DFT results

When Pt4Si [P4/nmm] is calculated with r²SCAN, the theoretical band gap is 0.0 eV.
We ran r²SCAN on Ta2NbW5Os [C2/m] and found that its ΔE_f is -0.2 eV atom⁻¹.
We ran r2SCAN+rVV10 on the Cs3BiO (0001) surface [P31] and found that its surface formation energy is 0.2 J m⁻².
We ran r²SCAN on LuScPd [I41/amd] and found that its mean atomic volume is 21 Å^3/atom.
When DyBO3 [R-3c] is calculated with r²SCAN, the bulk modulus B is 154 GPa.
We ran r2SCAN+rVV10 on Ti2S3 [P63/mmc] and found that its mean atomic volume is 18 Å^3/atom.
We ran r2SCAN+rVV10 on CuSe [Pbca] and found that its mean atomic volume is 18 Å^3/atom. In the lab, CuSe (P63/mmc) shows a volume of 19.31 Å³/atom (diffraction).
When Pt6Cu2Zn [P-31m] is calculated with r²SCAN, the bulk modulus B is 231 GPa.
We ran r²SCAN on NaCuSe [P63/mmc] and found that its magnetic moment per atom is 0.0 Bohr magnetons per atom.
When the MgIrGe (101) surface [Pnma] is calculated with r²SCAN (remark: on (101), with the saddle 0.72 eV below the gas), the r²SCAN barrier height E_b for dissociative chemisorption of gaseous H2O is 0.00 eV.
We ran r2SCAN+U on La16Ni7VO24F16 [P1] (remark: the magnetic order is undecided) and found that its magnetic moment per atom is 0.0 Bohr magnetons per atom.
When Bi2WO6 [C2] is calculated with HSE, the theoretical band gap is 3.8 eV.
When the Ba16SrV7I48 (10-1) surface [P-1] is calculated with r2SCAN+U+rVV10, the surface formation energy is 0.2 J m⁻².
We ran r²SCAN on Be3P2 [P-4m2] and found that its crystallographic density D_x is 2.25 g/cm^3 and its cohesive energy is 3.96 eV atom⁻¹. As measured, Be3P2 (cubic, anti-Mn2O3 type, Ia-3) has a density of 2.25 g/cm³ (298 K).
When the Ni8Cu3Ga4Ge4 (001) surface [Amm2] (slab: large) is calculated with r²SCAN, the r2SCAN-calculated hydrogen adsorption energy ΔE_H is -0.49 eV, the r2SCAN-calculated adsorption energy E_ads for CH3 is 0.70 eV and the r2SCAN adsorption energy of H relative to that of CH3 is -1.19 eV.
When AgZnBeAlTe4 [I-4] is calculated with r2SCAN+rVV10, the crystallographic density D_x is 5.41 g/cm^3, the E_hull (compound itself excluded from the hull) is 20 meV atom⁻¹ and the cohesive energy is 3.24 eV atom⁻¹.
We ran r²SCAN on the SrCaF4 (100) surface [P4/mmm] and found that its surface formation energy is 0.6 J m⁻².
When CaZn2As2 [P-3m1] is calculated with r2SCAN+rVV10, the ΔE_f is -0.8 eV atom⁻¹.
We ran r²SCAN on Hf2ZrN4 [Cmcm] and found that its crystallographic density D_x is 9.99 g/cm^3 and its cohesive energy is 7.22 eV atom⁻¹.
When the Mg3NiV4P16O48 (110) surface [P2] is calculated with r2SCAN+U (remark: may be polar), the surface formation energy is 0.9 J m⁻².
When Ni3Al4O9 [P-1] is calculated with r²SCAN, the mean atomic volume is 9 Å^3/atom.
We ran r2SCAN+U on 12R-Cs2NaCrF6 (remark: the magnetic order is undecided) and found that its magnetic moment per atom is 0.3 Bohr magnetons per atom.
We ran r²SCAN on MgAuGa [F-43m] and found that its E_hull (compound itself excluded from the hull) is 21 meV atom⁻¹ and its density of states at the Fermi level is 0.37 per eV per atom.
When TiNiRh2 [Cmcm] is calculated with r²SCAN, the ΔE_f is -0.6 eV atom⁻¹.
We ran r²SCAN on HfTiNbSnB5 [P-6m2] and found that its E_hull (compound itself excluded from the hull) is 81 meV atom⁻¹ and its density of states at the Fermi level is 0.22 per eV per atom.
We ran r2SCAN+rVV10 on the YMgSiO4F (100) surface [C2/c] and found that its IP is 6.9 eV.
We ran r²SCAN on Tl2WO6 [P321] and found that its ΔE_f is -1.4 eV atom⁻¹.
We ran r2SCAN+rVV10 on Sr2Mn2OF6 [Fd-3m] and found that its crystallographic density D_x is 4.27 g/cm^3, its E_hull (compound itself excluded from the hull) is 163 meV atom⁻¹ and its cohesive energy is 5.03 eV atom⁻¹.
We ran r2SCAN+rVV10 on MnSn5O12 [Pmmm] and found that its mass of O2 liberated in step 1 per unit mass of starting material is 0.8 %.
When LiBa32Y16O48F15 [Cm] is calculated with r²SCAN, the mean atomic volume is 19 Å^3/atom.
When In4As3P [Pmm2] is calculated with r2SCAN+rVV10, the G is 30 GPa and the tensile modulus is 77 GPa.
When Rb4SeS [P4/mmm] is calculated with HSE, the theoretical minimum direct band gap is 2.81 eV and the theoretical band-gap energy (incl. SOC) is 2.75 eV.